Calculated properties

| formula | space group | case | theory | remark | ω_max(Γ) [1/cm] | observed |
|---|---|---|---|---|---|---|
| orthorhombic Pb3O4 | Pbam | +0.75% biaxial strain in the (100) plane | DFT (PBEsol) | without LO-TO splitting | 489 | unstrained Pb3O4 (minium, P42/mbc): highest zone-centre phonon = 548 cm⁻¹ (powder, 295 K, micro-Raman) |